GGA-PBE run on cubic W3Mn [Pm-3n, No. 223], on the lattice of W3Re finished: net magnetic moment = 0.26 μB per atom
DFT-LDA run on monoclinic InVP2Cl2 [Pm, No. 6], -1% biaxial strain in the (100) plane finished: net magnetic moment = 0.33 μB per atom
DFT-LDA run on hexagonal VNbTe4 [P-6m2, No. 187], at 4 GPa finished: net magnetic moment = 0.12 μB per atom
r²SCAN run on CrZr2N3 [I4/mmm] finished: net magnetic moment = 0.49 μB per atom
GGA-PBE run on cubic Ni2MgGe [Fm-3m, No. 225], on the lattice of Ni2MgSn finished: net magnetic moment = 0.00 μB per atom
GGA-PBE run on monoclinic MnFeB8 [C2/m, No. 12], on the lattice of MoFeB8 finished: net magnetic moment = 0.05 μB per atom
r²SCAN run on monoclinic Co3ZnF8 [P2/m, No. 10], +3% uniaxial strain along [010] finished: net magnetic moment = 0.75 μB per atom
GGA-PBE run on rhombohedral CaMn4O8 [R-3m, No. 166], -1% biaxial strain in the (0001) plane finished: net magnetic moment = 0.77 μB per atom
GGA-PBEsol run on tetragonal BaSrRuSnO6 [I-4, No. 82] finished: net magnetic moment = 0.20 μB per atom
r²SCAN run on monoclinic Na3LiV2O6 [C2/c, No. 15] finished: net magnetic moment = 0.17 μB per atom
GGA-PBE run on triclinic CoZnO2 [P1, No. 1], on the lattice of MnZnO2 finished: net magnetic moment = 0.00 μB per atom
PBE+U run on tetragonal Hg2Co2OF6 [I4_1/amd, No. 141] finished: net magnetic moment = 0.00 μB per atom
HSE run on triclinic NiV2O6 finished: net magnetic moment = 0.22 μB per atom
MS2 run on tetragonal MnIrGa2 [P4/mmm, No. 123] finished: net magnetic moment = 0.61 μB per atom
GGA-PBE run on TiSiN [I41md], +1.6% biaxial strain in the (001) plane, other dimensions held finished: net magnetic moment = 0.22 μB per atom
r²SCAN run on L12 Ni3Pd [Pm-3m, No. 221], spins ferromagnetic finished: net magnetic moment = 0.65 μB per atom [observed: Ni0.75Pd0.25 (alloy, Fm-3m): saturation moment per atom = 0.59 μB]
GGA-PBEsol run on cubic La2TiCoO6 [Fm-3m, No. 225], at 8 GPa finished: net magnetic moment = 0.10 μB per atom
GGA-PBEsol run on tetragonal SrVO2Se [P4/mmm, No. 123], on the lattice of SrNbO2Se (remark: doubtful) finished: net magnetic moment = 0.20 μB per atom
DFT-LDA run on tetragonal Ba2NiCl4I2 [I4/mmm, No. 139] finished: net magnetic moment = 0.22 μB per atom
PBEsol+U run on rhombohedral CrFeO3 [R3c, No. 161] finished: net magnetic moment = 0.00 μB per atom
GGA-PBE run on cubic LaFeO3 [Pm-3m, No. 221] finished: net magnetic moment = 0.56 μB per atom [observed: LaFeO3 (orthorhombic perovskite, Pnma): saturation moment per atom = 0.0088 μB (single crystal, in a saturating field, weak ferromagnetic moment of canted antiferromagnet)]
GGA-PBEsol run on C36 TiCo2 [P6_3/mmc, No. 194], +2% uniaxial strain along [0001], other dimensions held finished: net magnetic moment = 0.20 μB per atom
GGA-PBE run on orthorhombic Sc3HfV6Si6 [Amm2, No. 38] finished: net magnetic moment = 0.05 μB per atom
r²SCAN run on orthorhombic LiMnO2 [Pmmn, No. 59], +1.5% biaxial strain in the (010) plane finished: net magnetic moment = 0.00 μB per atom